Sc-Ag-Zn compound ScAg₂Zn [Fm3̄m] by r2SCAN meta-GGA -> shear elastic modulus 22.6 GPa, Young's modulus 63.0 GPa, Poisson ratio 0.39, ρ 7.78 g/cc, bulk modulus −V(∂P/∂V) 98.2 GPa, universal elastic anisotropy index 3.6
La₃GeS₂ [Immm] by r²SCAN+rVV10 -> shear elastic modulus 43.6 GPa, Young's modulus 109 GPa, Poisson ratio 0.26, ρ 5.64 g/cc, bulk modulus −V(∂P/∂V) 74.5 GPa, universal elastic anisotropy index 1.3
Y₂NiZnSi₂ (yttrium nickel zinc silicide) [Pmm2] by r2SCAN meta-GGA -> shear elastic modulus 61.0 GPa, Young's modulus 152 GPa, Poisson ratio 0.25, ρ 5.23 g/cc, bulk modulus −V(∂P/∂V) 98.4 GPa, universal elastic anisotropy index 0.15
GaAlS3 [Cc] by r2SCAN meta-GGA -> shear elastic modulus 26.1 GPa, Young's modulus 63.2 GPa, Poisson ratio 0.21, ρ 2.92 g/cc, bulk modulus −V(∂P/∂V) 35.2 GPa, universal elastic anisotropy index 0.39
ZnGa4Al4 [I4/mmm] by r2SCAN meta-GGA -> shear elastic modulus 14.6 GPa, Young's modulus 41.2 GPa, Poisson ratio 0.41, ρ 5.11 g/cc, bulk modulus −V(∂P/∂V) 74.2 GPa, universal elastic anisotropy index 0.17
Tl [Im3̄m] by r2SCAN meta-GGA -> shear elastic modulus 6.7 GPa, Young's modulus 18.8 GPa, Poisson ratio 0.40, ρ 11.3 g/cc, bulk modulus −V(∂P/∂V) 32.3 GPa, universal elastic anisotropy index 1.5 [experiment: density 11.54 g/cm³ (β); Tl (P63/mmc): shear modulus 2.71 GPa, Young's modulus 8 GPa (298 K), Poisson's ratio 0.45 (polycrystal, 295 K), bulk modulus 35.9 GPa (300 K)]
La-Co compound LaCo₃ [R3̄m] by r2SCAN meta-GGA -> shear elastic modulus 33.5 GPa, Young's modulus 89.5 GPa, Poisson ratio 0.34, ρ 7.24 g/cc, bulk modulus −V(∂P/∂V) 87.5 GPa, universal elastic anisotropy index 2.4
SrAu₄Te (strontium gold telluride) [F4̄3m] by r2SCAN meta-GGA -> shear elastic modulus 22.7 GPa, Young's modulus 62.8 GPa, Poisson ratio 0.39, ρ 12.6 g/cc, bulk modulus −V(∂P/∂V) 92.6 GPa, universal elastic anisotropy index 0.11
Ir3AuBi8 [R-3] by r²SCAN+rVV10 -> shear elastic modulus 27.1 GPa, Young's modulus 74.3 GPa, Poisson ratio 0.37, ρ 13.4 g/cc, bulk modulus −V(∂P/∂V) 94.2 GPa, universal elastic anisotropy index 0.45
Rh-Pd-Zn compound RhPdZn₄ [C2/m] by r2SCAN meta-GGA -> shear elastic modulus 43.8 GPa, Young's modulus 120 GPa, Poisson ratio 0.36, ρ 9.49 g/cc, bulk modulus −V(∂P/∂V) 147 GPa, universal elastic anisotropy index 2.7
BiGeF₇ [P2₁] by r2SCAN meta-GGA -> shear elastic modulus 28.9 GPa, Young's modulus 70.4 GPa, Poisson ratio 0.22, ρ 5.44 g/cc, bulk modulus −V(∂P/∂V) 38.6 GPa, universal elastic anisotropy index 2.2
LiAcNH [P4/nmm] by r2SCAN meta-GGA -> shear elastic modulus 45.4 GPa, Young's modulus 112 GPa, Poisson ratio 0.23, ρ 7.17 g/cc, bulk modulus −V(∂P/∂V) 68.7 GPa, universal elastic anisotropy index 0.52
PbS₂ (lead sulfide) [I4/mcm] by r2SCAN meta-GGA -> shear elastic modulus 24.6 GPa, Young's modulus 64.5 GPa, Poisson ratio 0.31, ρ 6.30 g/cc, bulk modulus −V(∂P/∂V) 57.3 GPa, universal elastic anisotropy index 1.0
Mg-In-Ga compound Mg₈InGa₂ [C2/m] by r2SCAN meta-GGA -> shear elastic modulus 18.7 GPa, Young's modulus 49.3 GPa, Poisson ratio 0.32, ρ 3.20 g/cc, bulk modulus −V(∂P/∂V) 44.7 GPa, universal elastic anisotropy index 0.58
Ti2Co2RhIrAl2 [P-4m2] by r2SCAN meta-GGA -> shear elastic modulus 104 GPa, Young's modulus 266 GPa, Poisson ratio 0.28, ρ 8.73 g/cc, bulk modulus −V(∂P/∂V) 199 GPa, universal elastic anisotropy index 0.36
Ti4FeAl2O [P-3m1] by r2SCAN meta-GGA -> shear elastic modulus 58.9 GPa, Young's modulus 154 GPa, Poisson ratio 0.31, ρ 4.67 g/cc, bulk modulus −V(∂P/∂V) 135 GPa, universal elastic anisotropy index 0.29
Y₆SnP₃S₂ [C2/m] by r2SCAN meta-GGA -> shear elastic modulus 52.8 GPa, Young's modulus 131 GPa, Poisson ratio 0.24, ρ 4.75 g/cc, bulk modulus −V(∂P/∂V) 82.6 GPa, universal elastic anisotropy index 0.74
Ti₂N₂S [P6₃/mmc] by r2SCAN meta-GGA -> shear elastic modulus 71.3 GPa, Young's modulus 189 GPa, Poisson ratio 0.33, ρ 4.30 g/cc, bulk modulus −V(∂P/∂V) 182 GPa, universal elastic anisotropy index 0.12
PdIrTe3 [Cmc21] by r2SCAN meta-GGA -> shear elastic modulus 37.0 GPa, Young's modulus 99.3 GPa, Poisson ratio 0.34, ρ 9.65 g/cc, bulk modulus −V(∂P/∂V) 105 GPa, universal elastic anisotropy index 0.12
LaP2 [P21/c] by r2SCAN meta-GGA -> shear elastic modulus 44.1 GPa, Young's modulus 110 GPa, Poisson ratio 0.25, ρ 4.83 g/cc, bulk modulus −V(∂P/∂V) 73.5 GPa, universal elastic anisotropy index 0.24 [experiment: LaP2 (high-temperature LaAs2 type, Cc): density 4.86 g/cm³ (single crystal)]
BaNd₂MnS₅ (barium neodymium manganese sulfide) [I4/mcm] by r2SCAN meta-GGA -> shear elastic modulus 33.0 GPa, Young's modulus 84.4 GPa, Poisson ratio 0.28, ρ 4.94 g/cc, bulk modulus −V(∂P/∂V) 63.2 GPa, universal elastic anisotropy index 0.09
cupromolybdite (Cu₃Mo₂O₉) by r2SCAN meta-GGA -> shear elastic modulus 29.5 GPa, Young's modulus 75.3 GPa, Poisson ratio 0.28, ρ 4.51 g/cc, bulk modulus −V(∂P/∂V) 47.5 GPa, universal elastic anisotropy index 1.3
YRhBi2 [I4/mmm] by r²SCAN+rVV10 -> shear elastic modulus 26.0 GPa, Young's modulus 69.9 GPa, Poisson ratio 0.35, ρ 10.3 g/cc, bulk modulus −V(∂P/∂V) 75.0 GPa, universal elastic anisotropy index 0.67
Pd-Bi compound Pd₇Bi [Fm3̄m] by r2SCAN meta-GGA -> shear elastic modulus 30.3 GPa, Young's modulus 85.6 GPa, Poisson ratio 0.41, ρ 12.4 g/cc, bulk modulus −V(∂P/∂V) 164 GPa, universal elastic anisotropy index 3.7
Mg4NiRh [I422] by r2SCAN meta-GGA -> shear elastic modulus 31.7 GPa, Young's modulus 82.5 GPa, Poisson ratio 0.30, ρ 4.07 g/cc, bulk modulus −V(∂P/∂V) 68.6 GPa, universal elastic anisotropy index 0.75
Ba9Nb2O(CN2)N8 [P-1] by r2SCAN meta-GGA -> shear elastic modulus 26.0 GPa, Young's modulus 68.2 GPa, Poisson ratio 0.31, ρ 5.58 g/cc, bulk modulus −V(∂P/∂V) 59.6 GPa, universal elastic anisotropy index 0.17
MgAgAs-type YAuPb by r2SCAN meta-GGA -> shear elastic modulus 39.0 GPa, Young's modulus 101 GPa, Poisson ratio 0.29, ρ 10.4 g/cc, bulk modulus −V(∂P/∂V) 80.1 GPa, universal elastic anisotropy index 0.10
ordered Ga₀.₅Al₀.₅Sb₀.₅As₀.₅ [R3m] by r²SCAN+rVV10 -> shear elastic modulus 37.0 GPa, Young's modulus 92.7 GPa, Poisson ratio 0.25, ρ 4.72 g/cc, bulk modulus −V(∂P/∂V) 62.5 GPa, universal elastic anisotropy index 0.45
wurtzite InN [P63mc] by r2SCAN meta-GGA -> shear elastic modulus 56.7 GPa, Young's modulus 150 GPa, Poisson ratio 0.32, ρ 6.86 g/cc, bulk modulus −V(∂P/∂V) 140 GPa, universal elastic anisotropy index 0.07 [experiment: density 6.88 g/cm³ (wurtzite, 300 K), bulk modulus 126 GPa (wurtzite)]
V₂SiC [P6₃/mmc] by r2SCAN meta-GGA -> shear elastic modulus 132 GPa, Young's modulus 330 GPa, Poisson ratio 0.25, ρ 5.27 g/cc, bulk modulus −V(∂P/∂V) 219 GPa, universal elastic anisotropy index 0.74
MgCrB₄ (magnesium chromium boride) [P6/mmm] by r2SCAN meta-GGA -> shear elastic modulus 160 GPa, Young's modulus 367 GPa, Poisson ratio 0.15, ρ 3.79 g/cc, bulk modulus −V(∂P/∂V) 171 GPa, universal elastic anisotropy index 0.90
NiCoV₄O₁₂ (nickel cobalt vanadium oxide) [P1] by r²SCAN+U -> shear elastic modulus 34.2 GPa, Young's modulus 87.8 GPa, Poisson ratio 0.28, ρ 3.58 g/cc, bulk modulus −V(∂P/∂V) 66.8 GPa, universal elastic anisotropy index 0.32